With PBE+D3(BJ), we obtain for alpha-quartz silica (biaxially strained by +1.5% in the (11-20) plane) a volume of 13 Å³/atom. When unstrained SiO2 (P3221) is measured, the volume is 12.58 Å³/atom (298 K, diffraction). With DFT-PBE, we obtain for Ga2Ge2O7 in C2/c a volume of 13 Å³/atom. Calculations on zinc oxide in P4_2/mnm with vdW-DF-cx yield a volume of 13 Å³/atom. Experimentally, ZnO (P63mc) has a volume of 11.80 Å³/atom (diffraction). Calculations on cubic BaTiO3 in Pm-3m (-1.5% biaxial strain in the (110) plane) with rigid-ion Morse (force field) yield a volume of 13 Å³/atom. Measurements on unstrained BaTiO3 (Pm-3m) find a volume of 12.86 Å³/atom (diffraction). Calculations on ordered Zr0.5Ti0.5Si in Pmc2_1 with SevenNet-l3i5 (machine-learned potential) yield a volume of 17 Å³/atom. With DFT (LDA), we obtain for WMo2 in P-3m1 a volume of 15 Å³/atom. With SevenNet-0 (machine-learned potential), we obtain for IrAl5Cu in P-6m2 a volume of 15 Å³/atom. Calculations on ordered Sn0.5Ge0.3Si0.2 in Cm with GFN1-xTB (tight binding) yield a volume of 28 Å³/atom.